DFT results

Task: estimate the DFT (PBE) result for lanthanum gallate (Imma, #74).
Answer: mean atomic volume 12.2 Å³/atom
In the lab, LaGaO3 (Pnma) shows a volume of 11.78 Å³/atom (diffraction).

Q: What does DFT (PBEsol) give for ordered Sn0.5Si0.5O2 (Cmmm, #65) (+4.5% shear deformation between [010] and [100])?
A: The electron effective mass m* is 0.27 mₑ.